Computed values

(10-11) ilmenite-type calcium metastannate surface, 9.1 Å thick film | HISS+SOC | calculated Eg: 4.66 eV [lab value: bulk CaSnO3 (R-3): band gap 4.4 eV (powder, optical absorption)]
InAl2Sb3 (C2), (100) surface, 13.3 Å film | PBEsol+D3 | calculated Eg: 0.77 eV